K4SeSO6 (P3m1), (0001) in-plane biaxial strain of -3% by MS0 => atomic volume 18 Å³ per atom
2H-WS2 (P6_3/mmc), ε_[11-20] = +0.75%, uniaxial by r2SCAN+D3(BJ) => atomic volume 18 Å³ per atom [experiment: unstrained WS2 (P63/mmc): volume 17.68 Å³/atom (diffraction)]